MACE-MPA-0 (machine-learned potential) gives ordered Sc0.6In0.4N in I4/mmm (+1.5% (110) biaxial strain, out-of-plane dimension fixed) an energy relative to the unstrained cell of 6.330 meV/atom and a mean in-plane stress, positive in tension of 5.336 GPa.

PBE+D3(BJ) predicts that AlB7As8 in Imm2 has a volume of 19 Å³ per atom.

DFT (LDA) predicts that Zn2Pt in Fm-3m has a density of states within about 0.2 eV of the Fermi level of 0.291 states/eV per atom and a mean Fermi velocity of 10.36 10⁵ m/s.

DFT (PBE) gives Sn3ZrS6Te2 in Cm a shortest distance from Zr to its first shell of neighbours of 2.520 Å and a longest distance from Zr to its first shell of neighbours of 2.588 Å.

DFT (PBE) predicts that rutile FeF2 in P42/mnm (-1% biaxial strain in the (001) plane) (remark: doubtful: it relaxed to a cell whose proportions differ from the given one's by over 8%) has a net magnetic moment of 0.0 μB per atom. Experiment gives FeF2 (amorphous) a saturation moment per atom of 1.3 μB (film, approximate; saturated at high field, below 21 K, magnetization).

DFT (LDA) predicts that GaB5As6 in Pmm2 (-3% [001] uniaxial strain, lateral dimensions fixed) has an energy relative to the unstrained cell of 10.17 meV/atom and a uniaxial stress, positive in tension of -7.536 GPa.

DFT (r2SCAN) gives 10H-SiC in P3m1 (+2.4% (0001) biaxial strain) a mean electronic relative permittivity of 6.733. Measurements on unstrained SiC (3C, F-43m) find an electronic permittivity of 6.52 (index squared extrapolated to zero photon energy, refractive index extrapolation).

DFT (PBE) gives L12 MnNi3 in Pm-3m a transverse speed of sound in a polycrystal of 3.265 km/s and an elastic Debye temperature of 481.9 K.

DFT (PBE) predicts that FeAl3Co4 in P4/mmm (+3% (100) biaxial strain) has a lattice constant c of 2.971 Å, a density of 6.427 g/cm³, a mean distance to the nearest neighbour of 2.491 Å, a shortest distance from Co to its first shell of neighbours of 2.479 Å, a longest distance from Co to its first shell of neighbours of 2.976 Å and a strain normal to the (100) plane of -2.796 %.

DFT (PBE) gives a sheet of Nb3S4Se2 (remark: doubtful) a work function of 5.7 eV.

DFT (LDA) gives AlB2-type VB2 in P6/mmm (-2% (0001) biaxial strain) a density of states within about 0.2 eV of the Fermi level of 0.427 states/eV per atom and a mean Fermi velocity of 4.809 10⁵ m/s.

DFT (PBE) predicts that Ni2YbSiGe in I4mm has a density of states within about 0.2 eV of the Fermi level of 0.617 states/eV per atom, a shear modulus (Hill average) of 45.75 GPa, a Young's modulus (Hill average) of 119.5 GPa, an elastic constant C11 of 172.4 GPa, an elastic constant C12 of 50.21 GPa and an elastic constant C13 of 79.78 GPa.

PET-OMat-S (machine-learned potential) gives cubic SnSrO3 a volume of 14 Å³ per atom. Experimentally, SnSrO3 (Pnma) has a volume of 13.07 Å³/atom (diffraction).

DFT (PBEsol) gives NaCrSe2 in R-3m (-1.5% uniaxial strain along [1-100]) a net magnetic moment of 0.8 μB per atom. As measured, unstrained NaCrSe2 (R-3m) has a saturation moment per atom of 0.75 μB (single crystal, in a saturating field, 2 K, SQUID magnetometry).

Stillinger-Weber (force field) gives wurtzite GaN in P63mc (-0.75% biaxial strain in the (0001) plane) a volume of 11 Å³ per atom. Experiment gives unstrained GaN (P63mc) a volume of 11.52 Å³/atom (diffraction).

hybrid DFT (HSE06) predicts that AlBN2 in P-4m2 has a calculated smallest direct gap of 4.400 eV.

DFT (PBEsol) predicts that hcp Zn has a lattice constant a of 2.609 Å, a lattice constant c of 4.797 Å, a density of 7.676 g/cm³, a mean distance to the nearest neighbour of 2.609 Å, a shortest distance from Zn to its first shell of neighbours of 2.609 Å and a longest distance from Zn to its first shell of neighbours of 2.832 Å. In experiments on Zn (P63/mmc), a = 2.665, c = 4.947 Å (293 K) and the density is 7.13 g/cm³ (distorted hcp).

DFT (r2SCAN) predicts that Al2ScInSe6 in Cm has a hole mass (harmonic mean over directions) of 1.115 m_e.

MACE-MPA-0+D3(BJ) (machine-learned potential) predicts that Ga2ScN3 in Imm2 has a bulk modulus of 158 GPa.

MACE-MPA-0 (machine-learned potential) predicts that MnFePtNi in Pmmm (-1% biaxial strain in the (100) plane) (remark: not the ground state) has a volume of 13 Å³ per atom.

DFT (PBEsol) gives SiWO5 in Pm a formation energy of -2.2 eV per atom.

PBE+D3 gives Cs3HI2 in P4/mmm a hole mass (harmonic mean over directions) of 2.327 m_e.

PET-MAD-S 1.6+D3(BJ) (machine-learned potential) predicts that ZnBeSeTe in Pmm2 has a volume of 23 Å³ per atom.

PET-MAD-S 1.6 (machine-learned potential) gives TaSiC2 in P63mc (+2.25% (0001) biaxial strain) a volume of 13 Å³ per atom.

DFT (PBE) predicts that K2OsCl5Br in I4mm (-3% biaxial strain in the (001) plane) has a net magnetic moment of 0.2 μB per atom.

DFT (PBE) gives GeSc2Se2Te2 in Imm2 a calculated band gap of 0.3 eV.

DFT (PBE) gives Zr3Hf3N4O6 in Cm (remark: doubtful) a hole mass (harmonic mean over directions) of 1.422 m_e.

r2SCAN+rVV10 predicts that NbWS2Te2 in P3m1 (at the lattice parameters of WVS2Te2) has a calculated band gap of 0.0 eV.

r2SCAN+rVV10 predicts that SnCu in P6/mmm has a volume of 19 Å³ per atom. In experiments on SnCu (P63/mmc), the volume is 19.33 Å³/atom (diffraction).

HSE06@PBE gives Cs2TlBiF6 in Fm-3m a calculated band gap of 4.1 eV.

DFT (r2SCAN) gives KTiHf2O6 in Fm-3m (remark: doubtful: it includes the strain energy of another functional's geometry) a formation energy of -2.8 eV per atom.

DFT (r2SCAN) predicts that CoRh2O4 in Fd-3m (+2% biaxial strain in the (001) plane) has a mean electron effective mass of 0.55 electron masses.